Calculated properties

According to PET-OMAD-S (machine-learned potential), BAlN2 (space group P-4m2) (remark: without LO-TO splitting) has a top zone-centre optical mode of 922 cm-1.
At the DFT (PBEsol) level, InAl2P2As (space group I-4m2) (ε_biax = +3% in the (001) plane) (remark: without LO-TO splitting) shows a top zone-centre optical mode of 395 cm-1.
At the DFT (PBEsol) level, Cd2AuSn (space group F-43m) (remark: without LO-TO splitting) shows a top zone-centre optical mode of 98 cm-1.
According to DFT (PBEsol), Li2PtIn (space group F-43m) (remark: without LO-TO splitting) has a top zone-centre optical mode of 382 cm-1.
At the PET-OMAD-S (machine-learned potential) level, hexagonal hafnium diboride (at 2.5 GPa) (remark: without LO-TO splitting) shows a top zone-centre optical mode of 774 cm-1.
At the SevenNet-l3i5 (machine-learned potential) level, B2 CoAl (space group Pm-3m) (+0.75% uniaxial strain along [110]) (remark: without LO-TO splitting) shows a top zone-centre optical mode of 304 cm-1.
At the PET-OMAD-S (machine-learned potential) level, TaIrRh2 (space group P4/mmm) (remark: without LO-TO splitting) shows a top zone-centre optical mode of 218 cm-1.
At the MACE-MPA-0+D3(BJ) (machine-learned potential) level, ScInN2 (space group R3m) (remark: without LO-TO splitting) shows a top zone-centre optical mode of 563 cm-1.
At the SCAN level, antifluorite dimagnesium plumbide (remark: without LO-TO splitting) shows a top zone-centre optical mode of 208 cm-1.
According to DFT (PBEsol), TiMo3 (space group P2/m) (remark: without LO-TO splitting) has a top zone-centre optical mode of 278 cm-1.
In experiments on ScN (Fm-3m), the highest zone-centre phonon is 340.7 cm⁻¹ (film, spectroscopic ellipsometry). According to r2SCAN meta-GGA, rocksalt scandium(III) nitride (space group Fm-3m) (ε_biax = +0.75% in the (001) plane) (remark: without LO-TO splitting) has a top zone-centre optical mode of 317 cm-1.
At the PET-MAD-S 1.6 (machine-learned potential) level, ZrTiNb2N4 (space group I-4m2) (remark: without LO-TO splitting) shows a top zone-centre optical mode of 554 cm-1.
At the DFT (PBEsol) level, ordered CdS0.75Se0.25 (space group P-43m) (remark: without LO-TO splitting) shows a top zone-centre optical mode of 277 cm-1.
According to PET-OMat-S (machine-learned potential), Pt2CuAl (space group P3m1) (remark: without LO-TO splitting) has a top zone-centre optical mode of 361 cm-1.
According to DFT (PBEsol), delta-TiH2 (space group Fm-3m) (remark: without LO-TO splitting) has a top zone-centre optical mode of 1313 cm-1.
At the r2SCAN meta-GGA level, TiWTaAl (space group F-43m) (remark: without LO-TO splitting) shows a top zone-centre optical mode of 325 cm-1.
When unstrained BaO2 (I4/mmm) is measured, the highest zone-centre phonon is 843 cm⁻¹ (powder, Raman). According to vdW-DF2, tetragonal BaO2 (space group I4/mmm) (-1.2% biaxial strain in the (001) plane) (remark: without LO-TO splitting) has a top zone-centre optical mode of 770 cm-1.
According to DFT (PBEsol), copper tantalum selenide (Cu3TaSe4) (space group P-43m) (remark: without LO-TO splitting) has a top zone-centre optical mode of 279 cm-1.
At the DFT (PBEsol) level, LiGa2Sn (space group Fm-3m) (cell parameters taken from LiAg2Sn) (remark: without LO-TO splitting) shows a top zone-centre optical mode of 246 cm-1.
At the DFT (PBEsol) level, hexagonal close-packed metallic silver (at 3 GPa) (remark: without LO-TO splitting) shows a top zone-centre optical mode of 184 cm-1.
At the MACE-MPA-0 (machine-learned potential) level, LiSnP (space group P4/nmm) (remark: without LO-TO splitting) shows a top zone-centre optical mode of 329 cm-1.
According to PET-OMAD-S (machine-learned potential), TaW2 (space group I4/mmm) (remark: without LO-TO splitting) has a top zone-centre optical mode of 197 cm-1.
According to EAM (force field), TaWMo2 (space group P2/m) (remark: without LO-TO splitting) has a top zone-centre optical mode of 255 cm-1.
At the PET-OMAD-S (machine-learned potential) level, Pt2Al3 (space group P-3m1) (remark: without LO-TO splitting) shows a top zone-centre optical mode of 345 cm-1.
At the DFT (PBEsol) level, B2NP (space group P3m1) (-1.5% biaxial strain in the (0001) plane) (remark: without LO-TO splitting) shows a top zone-centre optical mode of 961 cm-1.
At the GFN1-xTB (tight binding) level, rocksalt titanium(IV) carbide (space group Fm-3m) (shear strain of +1.12% between the [110] and [001] directions) (remark: without LO-TO splitting) shows a top zone-centre optical mode of 380 cm-1.
When CsI (Pm-3m) is measured, the highest zone-centre phonon is 63.71 cm⁻¹ (measured phonon dispersion). At the DFT (PBEsol) level, rocksalt caesium iodide (remark: without LO-TO splitting) shows a top zone-centre optical mode of 62 cm-1.
According to DFT (PBEsol), NbSiC2 (space group P-4m2) (remark: without LO-TO splitting) has a top zone-centre optical mode of 701 cm-1.
According to DFT (PBEsol), CsCl-type LiAg (remark: without LO-TO splitting) has a top zone-centre optical mode of 339 cm-1.
Experimentally, LiC (Immm) at ambient pressure has a highest zone-centre phonon of 1872 cm⁻¹ (powder, Raman at room temperature). At the DFT (PBEsol) level, LiC (space group Immm) (at 2 GPa) (remark: without LO-TO splitting) shows a top zone-centre optical mode of 1897 cm-1.
According to EAM (force field), MoCoAgCu (space group F-43m) (remark: without LO-TO splitting) has a top zone-centre optical mode of 211 cm-1.
According to DFT (PBEsol), IrPtSi2 (space group P4/mmm) (cell parameters taken from IrPtAl2) (remark: without LO-TO splitting) has a top zone-centre optical mode of 372 cm-1.